At the PBE level, the (11-21) facet of AlB2-type USi2 shows a surface energy of 1.49 J/m².
According to Quantum ESPRESSO (B86bPBE-XDM), simulated CH2BrI has a lattice energy of 57.2 kJ/mol.
According to our DFT code (PBEsol), C: diamond with 1 S, 2 Si and 1 H added, and 3 C removed, in charge state −1, structure fa4e2e has an energy from the start of 0.01 eV.
According to r2SCAN, RuScGe in P-62m has a volume of 16.1 Å³ per atom.
At the r2SCAN level, AgLi5O3 in C2/m shows a density of 3.61 g/cm³, an energy above competing phases of 35 meV/atom and a cohesive energy of 3.80 eV/atom.
According to vdW-DF3-opt2, Ge2OS in P-1 has a density of 4.18 g/cm³.
At the VASP (PBEsol with hybrid band edges) level, Ge, doped with 10^19.95 cm⁻³ Ga, grown at 600 °C (remark: an upper limit) shows a log10 of the compensating charge per cm³ of 12.
According to r2SCAN, orthorhombic MnFeP in Pnma has a magnetic moment of 1.33 μB per atom.
According to r2SCAN, weberite Sr2Sb2O7 has a volume of 13.6 Å³ per atom.
At the r2SCAN level, Ag5CuPd2 in P4/mmm shows a density of 10.62 g/cm³, an energy above competing phases of 42 meV/atom, a cohesive energy of 3.34 eV/atom and a states at Fermi level of 0.31 per eV per atom.
At the r2SCAN level, Ti6CP2 in C2/m shows a volume of 14.1 Å³ per atom.
According to VASP (HSE06 single points, Freysoldt), three-coordinated O vacancy next to the Sc dopant in ZrO2 (Δμ(O) = −4.5 eV) (remark: Fermi level 2 eV below the conduction edge) has a formation energy of 1.01 eV.
According to r2SCAN, the (111) surface of LiYPtPb in F-43m (remark: may be polar) has a surface energy of 1.13 J/m².
At the HSE06 level, sulvanite NbCu3Te4 shows a calculated band gap of 1.52 eV.
Measurements on TaON (P21/c) find a volume of 10.76 Å³/atom (diffraction). At the r2SCAN level, TaON in Pca2_1 shows a volume of 10.4 Å³ per atom.
At the HSE06+D3 level, GaScO2 in R3m shows a volume of 13.6 Å³ per atom.
At the r2SCAN level, Al9Sr5 in R-3m shows a formation energy of -0.30 eV per atom.
At the r2SCAN level, HfMgSc in P-3m1 shows a volume of 23.4 Å³ per atom.
In the lab, AlScO3 (Pnma) shows a volume of 9.30 Å³/atom (293 K, diffraction). At the r2SCAN+rVV10 level, AlScO3 in R-3 shows a volume of 10.0 Å³ per atom.
According to HSE06, Sr3O5C in Pnma has a calculated least direct gap of 5.95 eV.
At the PBEsol level, ZrSnS3 in Pnma shows a formation energy of -1.15 eV per atom.
According to HSE06, Cu2RbBr3 in Cmcm has a calculated band gap of 3.41 eV.
At the DFT code (PBEsol) level, Si: the Si(001) surface with 1 B, 2 Cl and 3 Si added, structure f8761a shows an energy from the start of -0.57 eV.
At the r2SCAN+rVV10 level, the (001) facet of Al10Sr2Rb3Ge2 in I4/mmm shows a surface energy of 0.11 J/m².
According to our DFT code (r2SCAN), silicon–germanium containing 5% germanium and 10^20.3 boron atoms/cm³, annealed at 300 °C following growth at 650 °C in a hydrogen ambient of 10^−1 bar (remark: an upper limit) has a log10 of the compensating charge per cm³ of 12.
According to our DFT code (r2SCAN), 10^20.3 cm⁻³ Li-doped SnSe from growth at 400 °C and anion share 1 has a log10 of the holes per cm³ of 20.30, an acceptor level of 0.000865 eV, a log10 of the compensating charge per cm³ of 14.95, a log10 of the solubility per cm³ of 19.83 and a supersaturation of 0.154 eV.
Experiment gives FeBr2 (P-3m1) a density of 4.64 g/cm³ (CdI2 type) and a cohesive energy of 3.09 eV per atom (heats of formation). According to r2SCAN+rVV10, CdI2-type FeBr2 in P-3m1 has a density of 4.79 g/cm³, an energy above competing phases of -63 meV/atom and a cohesive energy of 3.33 eV/atom.
According to r2SCAN, AlLiO2 in I-42d has a calculated band gap of 5.91 eV.
At the HSE06 level, TlInCl4 in I-42m shows a calculated least direct gap of 5.02 eV.
According to r2SCAN, W2BiKO8 in C2/c has a magnetic moment of 0.00 μB per atom.
At the band alignment in G0W0 (on r2SCAN's bands) level, the (102) facet of InZn2LiO4 in I-4 shows an ionisation energy by G0W0 at the most stable face of 7.53 eV and an electron affinity by G0W0 of 4.41 eV.
According to PBE, the HO–Si–Si–H dimer under +1.5% strain has a strain and crowding energy of 0.03 eV per dimer and an ionisation energy of 4.35 eV.